Simulation summary

r²SCAN predicts that L12 LaSn₃ (remark: doubtful) has a dimensionless electron–phonon coupling λ_el-ph of 1.188 and an average distance an electron travels between collisions at 300 K of 3.913 nm. Experimentally, LaSn3 (Pm-3m) has an electron–phonon coupling constant of 0.8 (by McMillan's formula, experimental value quoted from Toxen et al.).

r²SCAN gives Zr₂S (space group P6₃/mmc) (-1.5% uniaxial strain along [0001]) a mean strain normal to the load axis of 0.447 %.

LDA gives La₄S₂TeSeH₄ (space group C2/m) a hole conductivity effective mass (directional harmonic mean) of 0.745 mₑ.

r²SCAN predicts that Na₂PbSnCl₆ (space group R3) (-1% uniaxial strain along [0001]) has a computed minimum vertical band gap of 3.873 eV.

r2SCAN+D3(BJ)-ATM predicts that Rb₂SeCl₄IBr (space group I4mm) (+1.2% biaxial strain in the (110) plane) has a mean high-frequency relative permittivity of 3.757 and a long-wavelength index of refraction (isotropic average) of 1.938.

r²SCAN predicts that ordered GaP₀.₈As₀.₂ (space group R3m) has a formation energy per atom of -0.5 eV per atom.

SevenNet-0 (machine-learned potential) gives K₃O₄F (space group I4/mmm) a lowest zone-center optical phonon frequency (negative if imaginary) of 27.56 1/cm.

PBEsol predicts that In₂Al₄P₃As₃ (space group P3m1) has a lowest zone-center optical phonon frequency (negative if imaginary) of 37.54 1/cm, a mean high-frequency relative permittivity of 9.714 and a long-wavelength index of refraction (isotropic average) of 3.117.

HSE06 predicts that NiSnF₆ (space group R3̄) (-3% uniaxial strain along [0001]) has a computed E_g of 5.4 eV.

HISS gives InGa₂AlN₂As₂ (space group Pm) an average volume per atom of 17 Å^3/atom.

r²SCAN gives Al₃As₂N (space group Cmc2₁) a density ρ of 3.853 g/cm^3, an average nearest-neighbor distance ⟨d_NN⟩ of 2.099 Å, a lattice parameter along the a axis of 11.17 Å, a b of 6.344 Å, a c-axis lattice parameter of 5.953 Å and a N–neighbour distance averaged over the 4 closest atoms of 1.936 Å.

LDA gives CdZn2S3 (space group P3m1) (+1.6% biaxial strain in the (11-20) plane) a hole conductivity effective mass (directional harmonic mean) of 0.403 mₑ, a ΔE vs. the undeformed cell of 4.302 meV atom⁻¹ and a mean in-plane stress σ_∥ (positive = tensile) of 2.131 GPa.

Tersoff (force field) gives wurtzite SiC (+0.5% uniaxial strain along [11-20]) a ΔE vs. the undeformed cell of 0.394 meV atom⁻¹ and a uniaxial stress σ (positive in tension) of 2.500 GPa.

HSE06 gives CaRh₂GeP (space group I4mm) (on the lattice of BaRh2GeP) a computed E_g of 0.0 eV.

HSE06 predicts that palmierite-type Ba₃Nb₂O₈ has a lowest zone-center optical phonon frequency (negative if imaginary) of -57.50 1/cm.

PBEsol predicts that Y₂AuPd (space group Fm3̄m) has a lowest zone-center optical phonon frequency (negative if imaginary) of 47.60 1/cm, a dimensionless electron–phonon coupling λ_el-ph of 0.674 and an average distance an electron travels between collisions at 300 K of 4.218 nm.

PBEsol gives Ga2AlBP4 (space group R3m) (-2.25% biaxial strain in the (11-20) plane) a ΔE vs. the undeformed cell of 12.27 meV atom⁻¹ and a mean in-plane stress σ_∥ (positive = tensile) of -4.926 GPa.

HSE06 predicts that NaAlSe₂ (space group C2) (-2.4% uniaxial strain along [010]) has a computed E_g of 3.7 eV.

HSE06 predicts that HfIn₃N₄ (space group Pm3̄m) (-0.8% biaxial strain in the (110) plane) has a lowest zone-center optical phonon frequency (negative if imaginary) of 108.0 1/cm.

PET-OMat-S (machine-learned potential) predicts that Pd₅Sn₇ (space group I4mm) (-1.5% uniaxial strain along [100]) (remark: without LO-TO splitting) has a highest-frequency Γ mode without LO–TO splitting of 189 1/cm.

HSE06 predicts that Ag5Al (space group P4/mmm) (at 3 GPa) has a DOS within ~0.2 eV of E_F of 0.241 states/eV per atom.

PBEsol gives Y₂PdNiAl₄ (space group Amm2) a DOS within ~0.2 eV of E_F of 0.469 states/eV per atom, a G_Hill of 54.08 GPa, a VRH Young's modulus of 136.8 GPa, a ν_H of 0.265, a longitudinal sound speed in the polycrystalline material of 5.712 km s⁻¹ and a speed of sound (shear waves, polycrystal) of 3.228 km s⁻¹.

r²SCAN predicts that B3PAsSb (space group P3m1) (at 8 GPa) has a computed E_g of 0.6 eV.

SevenNet-l3i5 (machine-learned potential) predicts that K₂RbBiF₆ (space group R3) has a G_Hill of 10.83 GPa, a VRH Young's modulus of 28.53 GPa, a c11 of 46.00 GPa, a c12 of 24.41 GPa, a c13 of 17.97 GPa and a c33 of 30.05 GPa.

PBEsol gives Ag2In2Te3Se (space group C2) a formation energy per atom of -0.3 eV per atom.

PBEsol+DMFT gives L12 TiPd₃ a largest long-lived d-shell local moment in the paramagnetic state of 0.198 μ_B, a largest instantaneous d-shell magnetic moment of 1.603 μ_B and a m*/m_band of 1.218.

r2SCAN+rVV10 predicts that fluorite-type PtAl2 (space group Fm-3m) has a DOS within ~0.2 eV of E_F of 0.378 states/eV per atom and an average v_F of 10.33 10⁵ m/s.

r²SCAN predicts that Os (space group P63/mmc) has a lattice parameter along the a axis of 2.740 Å, a c-axis lattice parameter of 4.319 Å, a density ρ of 22.49 g/cm^3, an average nearest-neighbor distance ⟨d_NN⟩ of 2.677 Å and an Os–neighbour distance averaged over the 12 closest atoms of 2.709 Å. In experiments on Os (P63/mmc), a = 2.734 Å (hexagonal, 298 K) and the density is 22570 kg/m³ (at STP).

r²SCAN predicts that NbZr₄TiN₆ (space group P4mm) has a density ρ of 7.114 g/cm^3, an average nearest-neighbor distance ⟨d_NN⟩ of 2.192 Å, a lattice parameter along the a axis of 3.189 Å, a c-axis lattice parameter of 13.53 Å and an average distance from the Nb site to its 6 nearest neighbors of 2.243 Å.

DD-PBE0 gives Na₂LiN₉ (space group C2/m) a computed E_g of 7.4 eV.

r²SCAN gives Ta₂HfSi₃C₆ (space group P3m1) a DOS within ~0.4 eV of E_F of 0.289 states/eV per atom.

LDA predicts that Mg₂CdZnS₄ (space group P4̄2m) has a longitudinal sound speed in the polycrystalline material of 5.326 km s⁻¹, a speed of sound (shear waves, polycrystal) of 2.518 km s⁻¹ and a Debye temperature (elastic) of 303.6 K.